Simulation summary

Q: What does PET-MAD-S 1.6 (machine-learned potential) give for Tl2ZnNa6 (C2/m) (remark: doubtful; without LO-TO splitting)?
A: The highest zone-center phonon is 199 cm-1.

Task: estimate the SevenNet-0 (machine-learned potential) result for SnTaBa2O6 (P4/mmm) (remark: without LO-TO splitting).
Answer: highest zone-center phonon 505 cm-1

Task: estimate the GFN1-xTB (tight binding) result for CuPt-ordered In2PAs (+1.5% biaxial strain in the (0001) plane) (remark: without LO-TO splitting).
Answer: highest zone-center phonon 320 cm-1

Task: estimate the r2SCAN meta-GGA result for a two-dimensional (2D) nanosheet of WS2 (tungsten(IV) sulfide) (+1% biaxial strain in its plane) (remark: without LO-TO splitting).
Answer: highest zone-center phonon 431 cm-1

Task: estimate the PET-OMat-S (machine-learned potential) result for ThSi (P63/mmc) (+3% uniaxial strain along [0001], other dimensions held) (remark: without LO-TO splitting).
Answer: highest zone-center phonon 254 cm-1

Task: estimate the SevenNet-l3i5 (machine-learned potential) result for NiTiLa2S6 (Fm-3m) (remark: without LO-TO splitting).
Answer: highest zone-center phonon 484 cm-1

Q: What does PET-MAD-S 1.6 (machine-learned potential) give for YAlO3 (yttrium monoaluminate) (R-3c) (+1% biaxial strain in the (0001) plane) (remark: without LO-TO splitting)?
A: The highest zone-center phonon is 756 cm-1.

Task: estimate the PET-OMat-S (machine-learned potential) result for MoTi4CN4 (R3m) (remark: without LO-TO splitting).
Answer: highest zone-center phonon 657 cm-1

Q: What does PET-OMat-S (machine-learned potential) give for Sn2Ag3In2 (C2/m) (remark: without LO-TO splitting)?
A: The highest zone-center phonon is 142 cm-1.

Task: estimate the PET-OMat-S (machine-learned potential) result for V2TaN3 (I4/mmm) (remark: without LO-TO splitting).
Answer: highest zone-center phonon 654 cm-1

Task: estimate the GGA-PBEsol result for wurtzite aluminium nitride (+1.6% biaxial strain in the (11-20) plane) (remark: without LO-TO splitting).
Answer: highest zone-center phonon 695 cm-1
When AlN (F-43m) is measured, the highest zone-centre phonon is 646 cm⁻¹ (film, infrared spectroscopic ellipsometry).

Task: estimate the GGA-PBE result for a two-dimensional (2D) nanosheet of WNbTe4 (+2% biaxial strain in its plane) (remark: without LO-TO splitting).
Answer: highest zone-center phonon 247 cm-1